Relaxed structures from a DFT study of S on Si's site in Si (Fd-3m); neutral

They can include metastable forms, forms that only their symmetry keeps from distorting, and reference structures, such as a clean host or a free molecule. Many lattices were held, and may come from another functional.

A supercell with the defect (1 S and 63 Si atoms), relaxed in r2SCAN:
64
Lattice="0 0 10.8796 0 -10.8796 0 10.8796 0 0" pbc="T T T"
S 0.68 -10.2 0.68
Si 6.119 -10.2 0.68
Si 3.402 -7.478 0.694
Si 8.837 -7.478 0.667
Si 0.68 -4.76 0.68
Si 6.119 -4.76 0.68
Si 3.401 -2.042 0.667
Si 8.837 -2.042 0.694
Si 4.763 -8.837 2.043
Si 2.043 -6.116 2.043
Si 7.484 -6.125 2.04
Si 4.755 -3.396 2.04
Si 10.196 -3.404 2.043
Si 7.475 -0.684 2.043
Si 10.139 -8.78 2.101
Si 2.1 -0.741 2.1
Si 3.401 -10.186 3.402
Si 8.837 -10.214 3.402
Si 0.693 -7.478 3.402
Si 6.124 -7.48 3.401
Si 3.4 -4.756 3.401
Si 8.839 -4.765 3.401
Si 0.666 -2.043 3.402
Si 6.115 -2.041 3.401
Si 2.043 -8.837 4.764
Si 7.483 -8.84 4.756
Si 4.759 -6.121 4.759
Si 10.199 -6.124 4.756
Si 2.04 -3.396 4.756
Si 7.48 -3.4 4.76
Si 4.755 -0.681 4.756
Si 10.196 -0.684 4.764
Si 0.68 -10.2 6.12
Si 6.119 -10.2 6.12
Si 3.4 -7.48 6.124
Si 8.839 -7.48 6.116
Si 0.68 -4.76 6.12
Si 6.119 -4.76 6.12
Si 3.4 -2.041 6.116
Si 8.839 -2.041 6.125
Si 4.755 -8.84 7.484
Si 10.196 -8.837 7.476
Si 2.04 -6.124 7.484
Si 7.48 -6.121 7.481
Si 4.759 -3.4 7.481
Si 10.199 -3.396 7.484
Si 2.043 -0.684 7.476
Si 7.484 -0.681 7.484
Si 3.402 -10.214 8.838
Si 8.838 -10.186 8.838
Si 0.666 -7.478 8.838
Si 6.115 -7.48 8.839
Si 3.4 -4.765 8.839
Si 8.839 -4.756 8.84
Si 0.693 -2.042 8.838
Si 6.124 -2.041 8.84
Si 2.1 -8.78 10.14
Si 10.14 -0.74 10.141
Si 7.475 -8.837 10.197
Si 4.755 -6.124 10.2
Si 10.196 -6.116 10.197
Si 2.043 -3.404 10.197
Si 7.484 -3.396 10.2
Si 4.763 -0.684 10.197

A supercell with the defect (1 S and 215 Si atoms), relaxed in r2SCAN:
216
Lattice="0 0 16.3194 0 -16.3194 0 16.3194 0 0" pbc="T T T"
S 0.674 -15.633 0.686
Si 6.119 -15.637 0.682
Si 11.557 -15.641 0.679
Si 3.408 -12.906 0.696
Si 8.839 -12.92 0.68
Si 14.289 -12.929 0.653
Si 0.681 -10.197 0.679
Si 6.125 -10.198 0.679
Si 11.567 -10.207 0.675
Si 3.4 -7.48 0.68
Si 8.842 -7.482 0.68
Si 14.28 -7.479 0.68
Si 0.678 -4.759 0.682
Si 6.118 -4.758 0.68
Si 11.558 -4.765 0.679
Si 3.395 -2.035 0.674
Si 8.84 -2.04 0.68
Si 14.266 -2.048 0.696
Si 4.762 -14.273 2.046
Si 10.198 -14.28 2.04
Si 7.482 -11.558 2.041
Si 12.932 -11.572 2.038
Si 2.046 -11.548 2.043
Si 4.763 -8.837 2.039
Si 10.204 -8.844 2.039
Si 15.64 -8.838 2.04
Si 2.039 -6.12 2.04
Si 7.48 -6.12 2.042
Si 12.918 -6.122 2.041
Si 4.753 -3.393 2.043
Si 10.197 -3.403 2.039
Si 15.633 -3.402 2.046
Si 7.48 -0.679 2.04
Si 12.908 -0.686 2.043
Si 15.611 -14.251 2.068
Si 2.101 -0.741 2.139
Si 14.289 -15.666 3.39
Si 3.408 -15.624 3.414
Si 8.839 -15.64 3.4
Si 0.707 -12.929 3.39
Si 6.125 -12.917 3.403
Si 11.565 -12.924 3.395
Si 3.405 -10.194 3.403
Si 8.842 -10.201 3.398
Si 14.284 -10.205 3.395
Si 0.68 -7.479 3.4
Si 6.121 -7.48 3.4
Si 11.561 -7.482 3.398
Si 3.397 -4.759 3.398
Si 8.84 -4.761 3.399
Si 14.277 -4.765 3.403
Si 0.664 -2.048 3.413
Si 6.119 -2.037 3.398
Si 11.554 -2.045 3.403
Si 12.932 -14.281 4.747
Si 15.641 -11.572 4.747
Si 2.046 -14.276 4.771
Si 7.482 -14.279 4.762
Si 4.761 -11.559 4.761
Si 10.203 -11.562 4.758
Si 2.041 -8.837 4.761
Si 7.482 -8.84 4.76
Si 12.921 -8.843 4.758
Si 4.759 -6.119 4.759
Si 10.2 -6.122 4.76
Si 15.638 -6.122 4.761
Si 2.039 -3.402 4.76
Si 7.479 -3.399 4.759
Si 12.919 -3.401 4.761
Si 4.762 -0.679 4.76
Si 10.197 -0.681 4.761
Si 15.636 -0.686 4.771
Si 0.681 -15.641 6.122
Si 6.125 -15.64 6.122
Si 11.567 -15.645 6.113
Si 3.405 -12.917 6.125
Si 8.842 -12.921 6.118
Si 14.284 -12.924 6.114
Si 0.685 -10.207 6.112
Si 6.123 -10.2 6.12
Si 11.562 -10.203 6.117
Si 3.4 -7.478 6.121
Si 8.84 -7.48 6.119
Si 14.281 -7.482 6.118
Si 0.681 -4.765 6.122
Si 6.119 -4.759 6.119
Si 11.56 -4.763 6.12
Si 3.398 -2.038 6.115
Si 8.838 -2.04 6.121
Si 14.277 -2.045 6.125
Si 4.763 -14.28 7.482
Si 10.204 -14.28 7.475
Si 15.64 -14.28 7.482
Si 2.041 -11.559 7.482
Si 7.482 -11.56 7.48
Si 12.921 -11.562 7.476
Si 4.76 -8.84 7.48
Si 10.201 -8.841 7.479
Si 15.64 -8.844 7.475
Si 2.038 -6.12 7.483
Si 7.479 -6.119 7.48
Si 12.92 -6.122 7.48
Si 4.758 -3.398 7.479
Si 10.199 -3.4 7.48
Si 15.64 -3.403 7.482
Si 2.041 -0.681 7.481
Si 7.48 -0.678 7.483
Si 12.919 -0.681 7.482
Si 3.4 -15.639 8.839
Si 8.842 -15.639 8.838
Si 14.28 -15.64 8.84
Si 0.68 -12.92 8.84
Si 6.121 -12.92 8.84
Si 11.561 -12.921 8.837
Si 3.4 -10.198 8.841
Si 8.84 -10.2 8.839
Si 14.281 -10.201 8.837
Si 0.68 -7.482 8.838
Si 6.12 -7.48 8.84
Si 11.56 -7.48 8.839
Si 3.399 -4.759 8.84
Si 8.84 -4.76 8.84
Si 14.28 -4.761 8.839
Si 0.68 -2.04 8.839
Si 6.119 -2.039 8.84
Si 11.558 -2.04 8.841
Si 2.039 -14.279 10.199
Si 7.48 -14.278 10.199
Si 12.918 -14.279 10.198
Si 4.759 -11.561 10.201
Si 10.2 -11.56 10.198
Si 15.638 -11.558 10.197
Si 2.038 -8.837 10.199
Si 7.479 -8.84 10.2
Si 12.92 -8.84 10.198
Si 4.759 -6.119 10.2
Si 10.2 -6.119 10.2
Si 15.638 -6.12 10.199
Si 2.038 -3.399 10.201
Si 7.479 -3.399 10.2
Si 12.921 -3.399 10.201
Si 4.759 -0.678 10.201
Si 10.197 -0.678 10.199
Si 15.639 -0.679 10.199
Si 0.678 -15.637 11.56
Si 6.118 -15.639 11.561
Si 11.558 -15.64 11.554
Si 3.397 -12.921 11.56
Si 8.84 -12.92 11.558
Si 14.277 -12.917 11.554
Si 0.681 -10.198 11.554
Si 6.119 -10.201 11.56
Si 11.56 -10.2 11.556
Si 3.399 -7.48 11.56
Si 8.84 -7.48 11.56
Si 14.28 -7.48 11.558
Si 0.68 -4.758 11.561
Si 6.12 -4.76 11.559
Si 11.561 -4.759 11.56
Si 3.4 -2.04 11.561
Si 8.839 -2.039 11.56
Si 14.281 -2.037 11.56
Si 4.753 -14.277 12.927
Si 10.197 -14.28 12.917
Si 15.633 -14.273 12.917
Si 2.039 -11.56 12.918
Si 7.479 -11.561 12.92
Si 12.919 -11.559 12.918
Si 4.758 -8.841 12.922
Si 10.199 -8.839 12.919
Si 15.64 -8.837 12.917
Si 2.038 -6.119 12.921
Si 7.479 -6.119 12.921
Si 12.921 -6.119 12.92
Si 4.759 -3.399 12.921
Si 10.201 -3.398 12.922
Si 15.637 -3.393 12.927
Si 2.038 -0.678 12.922
Si 7.479 -0.678 12.921
Si 12.92 -0.679 12.918
Si 3.395 -15.646 14.284
Si 8.84 -15.639 14.28
Si 14.266 -15.624 14.271
Si 0.664 -12.906 14.271
Si 6.119 -12.921 14.282
Si 11.554 -12.917 14.274
Si 3.398 -10.204 14.281
Si 8.838 -10.198 14.28
Si 14.277 -10.194 14.274
Si 0.68 -7.48 14.28
Si 6.119 -7.479 14.28
Si 11.558 -7.478 14.28
Si 3.4 -4.759 14.28
Si 8.839 -4.759 14.28
Si 14.281 -4.759 14.282
Si 0.687 -2.035 14.284
Si 6.118 -2.04 14.28
Si 11.564 -2.038 14.281
Si 7.48 -14.279 15.641
Si 12.908 -14.277 15.633
Si 2.101 -14.181 15.579
Si 4.762 -11.56 15.64
Si 10.197 -11.559 15.638
Si 15.636 -11.548 15.633
Si 2.041 -8.839 15.639
Si 7.48 -8.837 15.641
Si 12.919 -8.837 15.639
Si 4.759 -6.119 15.641
Si 10.197 -6.12 15.641
Si 15.639 -6.12 15.641
Si 2.038 -3.398 15.641
Si 7.479 -3.399 15.641
Si 12.92 -3.402 15.64
Si 4.758 -0.678 15.641
Si 10.198 -0.681 15.639
Si 15.541 -0.741 15.579

A supercell with the defect (1 S and 63 Si atoms), relaxed in HSE06 with r2SCAN's correction to the forces for the k-mesh:
64
Lattice="0 0 10.8634 0 -10.8634 0 10.8634 0 0" pbc="T T T"
S 0.682 -10.188 0.676
Si 6.111 -10.185 0.678
Si 3.398 -7.467 0.693
Si 8.828 -7.47 0.663
Si 0.68 -4.754 0.678
Si 6.112 -4.754 0.678
Si 3.396 -2.039 0.665
Si 8.825 -2.04 0.693
Si 4.756 -8.822 2.041
Si 2.039 -6.105 2.041
Si 7.474 -6.116 2.037
Si 4.747 -3.389 2.038
Si 10.18 -3.398 2.041
Si 7.462 -0.681 2.041
Si 10.135 -8.777 2.087
Si 2.091 -0.733 2.096
Si 3.398 -10.17 3.396
Si 8.828 -10.201 3.393
Si 0.695 -7.47 3.393
Si 6.117 -7.469 3.394
Si 8.827 -4.759 3.394
Si 3.397 -4.749 3.395
Si 0.665 -2.04 3.396
Si 6.107 -2.039 3.395
Si 7.474 -8.826 4.748
Si 10.184 -6.116 4.748
Si 2.036 -3.389 4.749
Si 4.747 -0.678 4.749
Si 2.039 -8.822 4.759
Si 4.751 -6.11 4.753
Si 7.468 -3.394 4.753
Si 10.18 -0.682 4.759
Si 0.68 -10.185 6.11
Si 6.112 -10.185 6.109
Si 3.397 -7.469 6.115
Si 8.827 -7.469 6.105
Si 0.68 -4.754 6.109
Si 6.111 -4.753 6.11
Si 3.396 -2.038 6.105
Si 8.827 -2.039 6.115
Si 4.747 -8.826 7.474
Si 10.18 -8.822 7.465
Si 2.036 -6.114 7.474
Si 7.468 -6.11 7.47
Si 4.75 -3.393 7.471
Si 10.184 -3.389 7.475
Si 2.039 -0.681 7.466
Si 7.472 -0.678 7.475
Si 3.396 -10.198 8.825
Si 8.825 -10.17 8.824
Si 0.665 -7.467 8.824
Si 6.107 -7.469 8.825
Si 3.396 -4.758 8.826
Si 8.827 -4.749 8.825
Si 0.693 -2.038 8.825
Si 6.116 -2.038 8.826
Si 2.091 -8.767 10.131
Si 10.126 -0.732 10.132
Si 7.463 -8.822 10.182
Si 4.747 -6.114 10.185
Si 10.18 -6.105 10.182
Si 2.039 -3.397 10.183
Si 7.472 -3.389 10.185
Si 4.755 -0.681 10.183

A supercell with the defect (1 S and 63 Si atoms), relaxed in PBEsol with r2SCAN's correction to the forces for the k-mesh:
64
Lattice="0 0 10.8716 0 -10.8716 0 10.8716 0 0" pbc="T T T"
S 0.68 -10.193 0.679
Si 6.116 -10.193 0.679
Si 3.4 -7.474 0.695
Si 8.832 -7.474 0.662
Si 0.68 -4.757 0.679
Si 6.116 -4.757 0.679
Si 3.4 -2.041 0.662
Si 8.832 -2.041 0.695
Si 4.761 -8.828 2.043
Si 2.042 -6.109 2.043
Si 7.479 -6.12 2.04
Si 4.75 -3.391 2.04
Si 10.187 -3.402 2.043
Si 7.468 -0.683 2.043
Si 10.138 -8.779 2.092
Si 2.09 -0.731 2.092
Si 3.4 -10.177 3.398
Si 8.832 -10.209 3.398
Si 0.697 -7.474 3.398
Si 6.121 -7.474 3.398
Si 3.399 -4.752 3.398
Si 8.833 -4.762 3.398
Si 0.664 -2.041 3.398
Si 6.111 -2.04 3.398
Si 2.042 -8.828 4.763
Si 7.479 -8.831 4.752
Si 4.755 -6.115 4.756
Si 10.19 -6.12 4.752
Si 2.039 -3.391 4.752
Si 7.474 -3.396 4.756
Si 4.75 -0.68 4.752
Si 10.187 -0.683 4.763
Si 0.68 -10.193 6.114
Si 6.116 -10.193 6.114
Si 3.399 -7.474 6.119
Si 8.833 -7.474 6.11
Si 0.68 -4.757 6.114
Si 6.116 -4.757 6.114
Si 3.399 -2.04 6.11
Si 8.833 -2.04 6.119
Si 4.75 -8.831 7.481
Si 10.187 -8.828 7.469
Si 2.039 -6.12 7.481
Si 7.474 -6.115 7.476
Si 4.755 -3.396 7.476
Si 10.19 -3.391 7.481
Si 2.042 -0.683 7.469
Si 7.479 -0.68 7.481
Si 3.4 -10.209 8.831
Si 8.832 -10.177 8.831
Si 0.664 -7.474 8.831
Si 6.111 -7.474 8.831
Si 3.399 -4.762 8.831
Si 8.833 -4.752 8.831
Si 0.697 -2.041 8.831
Si 6.121 -2.04 8.831
Si 2.09 -8.779 10.14
Si 10.138 -0.731 10.14
Si 7.468 -8.828 10.189
Si 4.75 -6.12 10.192
Si 10.187 -6.109 10.189
Si 2.042 -3.402 10.189
Si 7.479 -3.391 10.192
Si 4.761 -0.683 10.189
